Calculated properties

- Al₃AsGa₂P₄ (Imm2, orthorhombic): MS1 volume 21.1 Å³/atom
- FeGe₄Mn₄Ni₃ (Imm2, orthorhombic): SevenNet-0 (machine-learned potential) volume 12.5 Å³/atom
- AsCNbTi (P3̄m1, trigonal): PET-MAD-S 1.6 (machine-learned potential) volume 13.8 Å³/atom
- MgAg8Sn2 (C2/m): PBEsol volume 18.0 Å³/atom
- BeCd3Te4 (I-42m): MACE-MPA-0 (machine-learned potential) volume 32.7 Å³/atom
- Pb2SiO4 (Pnma): PBEsol volume 15.0 Å³/atom [observed: Pb2SiO4 (C2): volume 16.01 Å³/atom (diffraction)]
- GeHfMo (Pnma, orthorhombic): MACE-MPA-0 (machine-learned potential) volume 17.1 Å³/atom
- GaIn₄P₅ (I4̄, tetragonal): PET-MAD-S 1.6+D3(BJ) (machine-learned potential) volume 24.2 Å³/atom
- AlIn₂P₂Sb (Cm, monoclinic): PBEsol (remark: doubtful: it relaxed to a cell whose proportions differ from the given one's by over 8%) volume 26.4 Å³/atom
- AuSbSn (F4̄3m, cubic): r2SCAN volume 26.1 Å³/atom
- SnGe4Si (I-4m2): PET-OMat-S (machine-learned potential) volume 25.2 Å³/atom
- Pd₅Zn₄Zr (P4/mmm, tetragonal): r2SCAN volume 14.7 Å³/atom
- Cd₂HgMg₂SeTe₄ (Cm, monoclinic): r2SCAN volume 33.3 Å³/atom
- AlMg₂NaSe₄ (I4̄2m, tetragonal): r2SCAN volume 26.3 Å³/atom
- CuP₈SiSn₃Zn₃ (C2, monoclinic): PET-MAD-S 1.6 (machine-learned potential) volume 21.3 Å³/atom
- As₃K₄PSi₂ (Cm, monoclinic): r2SCAN volume 29.0 Å³/atom
- BaGa₂Mg₅ (Immm, orthorhombic): PET-MAD-S 1.6 (machine-learned potential) volume 25.1 Å³/atom
- Ga₃In₃SSe₅ (Cm, monoclinic): HSE06+D3 volume 27.2 Å³/atom
- C₃Si₂ (Cm, monoclinic): MACE-MPA-0 (machine-learned potential) volume 9.8 Å³/atom
- Sc2V2As3PO16 (Cm): r2SCAN volume 11.9 Å³/atom
- Al₄AsInP₂Sb₂ (Imm2, orthorhombic): r2SCAN volume 25.4 Å³/atom
- Sc8AlInSe2S4 (C2/m): PBEsol volume 19.0 Å³/atom
- Ag₆Ba₂In (P3̄m1, trigonal): r2SCAN volume 25.0 Å³/atom
- O₁₂Sc₆Te (R3̄, rhombohedral): r²SCAN+D3(BJ)-ATM volume 11.3 Å³/atom